DFT results

r²SCAN predicts that yttrium sesquisulfide (space group Pnma) has a volume of 21.6 Å³ per atom. Measurements on Y2S3 (P21/m) find a volume of 23.57 Å³/atom (293 K, diffraction).
r²SCAN predicts that Mn2PtGe (space group P4/mmm) has a volume of 14.8 Å³ per atom.
r2SCAN+U+rVV10 predicts that Cs₂VCl₆ (space group I4/mmm) has a volume of 28.7 Å³ per atom.
r2SCAN+U gives RbNiPO₄ (space group Pna2₁) a volume of 14.9 Å³ per atom.
r²SCAN predicts that LiLa(CN₂)₂ (space group P2₁/m) has a volume of 13.6 Å³ per atom.
r2SCAN+rVV10 predicts that RbBaSb (space group P6₃/mmc) has a volume of 39.6 Å³ per atom.
r²SCAN predicts that SrLa₃Cu₄O₁₂ (space group Im3̄) has a volume of 11.3 Å³ per atom.
r2SCAN+U predicts that Bi₃Ni₂TaO₉ (space group P3̄m1) has a volume of 12.6 Å³ per atom.
r2SCAN+rVV10 predicts that CsMn(CN)₃ (space group I4/mmm) has a volume of 16.6 Å³ per atom. As measured, CsMn(CN)3 (Fm-3m) has a volume of 18.64 Å³/atom (293 K, diffraction).
r²SCAN gives Gd₂O (space group Pn3̄m) a volume of 24.8 Å³ per atom.
r²SCAN gives Ti₃NbC₄ (space group I4/mmm) a volume of 10.4 Å³ per atom.
PBE gives B2 iron monosilicide a volume of 10.5 Å³ per atom.
r2SCAN+U predicts that Cs₂Co₂O₅ (space group P321) has a volume of 23.9 Å³ per atom.
PBE gives PtSn₄ (space group Ccce) a volume of 24.8 Å³ per atom. When it is measured, the volume is 23.39 Å³/atom (diffraction).
r²SCAN gives MnCo (space group Pm3̄m) a volume of 11.5 Å³ per atom.
HSE06 predicts that Cs3Mg2Cl7 (space group I4/mmm) has a volume of 29.7 Å³ per atom. As measured, it has a volume of 27.95 Å³/atom (diffraction).
r²SCAN gives Li₂MgGe (space group F4̄3m) a volume of 16.4 Å³ per atom.
r²SCAN gives Cs₂AgF₆ (space group Cmc2₁) a volume of 19.7 Å³ per atom.
PBE predicts that trigonal caesium bismuth bromide has a volume of 42.2 Å³ per atom. Experimentally, Cs3Bi2Br9 (P-3m1) has a volume of 38.79 Å³/atom (diffraction).
r2SCAN+rVV10 predicts that Li₃Fe₅S₈ (space group I4̄) has a volume of 19.1 Å³ per atom.
r²SCAN gives barium vanadium trisulfide (space group P2₁/c) a volume of 23.9 Å³ per atom. Experiment gives BaVS3 (P63/mmc) a volume of 22.06 Å³/atom (diffraction).
PBE predicts that LaNiP (space group I4₁md) has a volume of 19.2 Å³ per atom.
r2SCAN+rVV10 gives niobium dioxychloride (space group Pnma) a volume of 18.2 Å³ per atom.
r²SCAN predicts that Ti₂ReFe (space group Fm3̄m) has a volume of 14.2 Å³ per atom.
r²SCAN gives sulvanite copper tantalum telluride a volume of 26.6 Å³ per atom.
r2SCAN+U gives Fe₂V₂O₅F₃ (space group Pm) a volume of 10.8 Å³ per atom.
r2SCAN+U predicts that CoAlO3 (space group R32) has a volume of 8.5 Å³ per atom.
PBE predicts that LiNi₂Al₃ (space group P3̄m1) has a volume of 12.5 Å³ per atom.
r²SCAN predicts that URuIr2 (space group P4/mmm) has a volume of 16.0 Å³ per atom.
r²SCAN predicts that dimanganese boride (space group P4/mmm) has a volume of 11.9 Å³ per atom. Measurements on Mn2B (I4/mcm) find a volume of 9.29 Å³/atom (diffraction).
HSE06 predicts that RbSrBi (space group P4/nmm) has a volume of 49.1 Å³ per atom.
r2SCAN+rVV10 predicts that SrLu2O2F4 (space group P21/c) has a volume of 13.8 Å³ per atom.